First-principles data

crystal, symmetry, system, theory, remark, result, experimental value
ordered Ga0.5Al0.5As, "R3m, No. 160", in the unit cell of GaAlP2, PET-OMat-S (machine-learned potential), without LO-TO splitting, highest Γ-point phonon frequency 403 1/cm, -
MoS2, -, "sheet, -1.2% biaxial strain in its plane", WC, -, "strain-induced change in total energy 4.965 meV atom⁻¹; average in-plane stress σ2D (+ tensile, − compressive) -2.171 N/m", -
cubic perovskite CsCaF3, Pm-3m, +2.25% shear strain between [110] and [001], PBE0@PBE, -, calculated min. direct gap 10.14 eV, -
Fe, Fm-3m, +0.8% biaxial strain in the (001) plane, EAM (force field), -, strain-induced change in total energy 0.370 meV atom⁻¹; direction-averaged in-plane stress σip (positive for tension) 0.586 GPa, -
ordered Ba0.5Sr0.5RuO3, "Imm2, No. 44", -, revTPSS, -, DOS within ~0.2 eV of EF 0.322 states/eV per atom; spin polarisation near the Fermi level -51.58 %; largest atomic spin magnetic moment 1.316 Bohr magnetons, -
Au2CuSn3, "R-3c, No. 167", -, LDA, -, DOS within ~0.4 eV of EF 0.350 states/eV per atom, -
MgLi5P, "P4/mmm, No. 123", -, PET-OMat-S (machine-learned potential), -, lowest optical phonon frequency at Γ (imaginary shown as negative) 70.15 1/cm, -
orthorhombic GeSe, -, biaxially strained by +2% in the (100) plane, LDA, without LO-TO splitting, highest Γ-point phonon frequency 222 1/cm, "unstrained GeSe (gamma, hexagonal layered, P63mc): highest zone-centre phonon 269 cm⁻¹ (Raman spectroscopy)"